LuCu4Au in F-43m by MACE-MPA-0 (machine-learned potential) (remark: without LO-TO splitting) → highest zone-center phonon 258 cm-1
HfZr2TaN4 in P3m1 by HSE → volume 11.4 Å³/atom
Sc7GaN8 in I4/mmm by r²SCAN → electron effective mass 0.27 m_e
CdHg5Te6 in P3m1 by Stillinger-Weber (force field) → lowest optical phonon at the zone centre (negative if imaginary) 18.98 cm⁻¹
Ga3AlNAs3 in Amm2 by SCAN+rVV10 (remark: doubtful: it includes the strain energy of another functional's geometry) → formation energy -0.24 eV/atom
CaZnGe in P63/mmc by LDA (VWN) → density of states within about 0.2 eV of the Fermi level 0.208 states/eV per atom
SrCa3Mg6Ga2 in R3m by SCAN → density of states within about 0.4 eV of the Fermi level 0.600 states/eV per atom
ScPb2TaO6 in Amm2 by r²SCAN (remark: without LO-TO splitting) → highest zone-center phonon 750 cm-1 [expt.: ScPb2TaO6 (Fm-3m): highest zone-centre phonon = 830 cm⁻¹ (Raman scattering)]
kotulskite (PdTe) in P63/mmc, -2.4% biaxial strain in the (10-10) plane by GGA-PBEsol → density of states within about 0.2 eV of the Fermi level 0.502 states/eV per atom, mean Fermi velocity 5.846 10⁵ m/s, Drude plasma energy (mean over directions) 5.904 eV, resistivity times mean free path, ρλ (mean over directions) 11.00 10⁻¹⁶ Ω m², energy relative to the unstrained cell 9.722 meV/atom, mean in-plane stress, positive in tension -3.181 GPa
Cd5ZnSe3STe2 in Cm by PET-MAD-S 1.6+D3(BJ) (machine-learned potential) → formation energy -0.69 eV/atom
Pt2SiGe3 in Pn-3m by SevenNet-l3i5 (machine-learned potential) → shear modulus (Hill average) 8.50 GPa, Young's modulus (Hill average) 24.90 GPa, highest zone-centre vibration of the computed cell 227.4 cm⁻¹, energy of mixing from PtSi2 and PtGe2 in the Fm-3m structure 30.15 meV/atom, Poisson's ratio (Hill average) 0.464, longitudinal speed of sound in a polycrystal 3.569 km/s
Y3Au2Ag in P4/mmm by PET-MAD-S 1.6 (machine-learned potential) → shear modulus (Hill average) 29.63 GPa, Young's modulus (Hill average) 78.54 GPa, elastic constant C11 113.5 GPa, elastic constant C12 56.47 GPa, elastic constant C13 56.10 GPa, elastic constant C33 110.0 GPa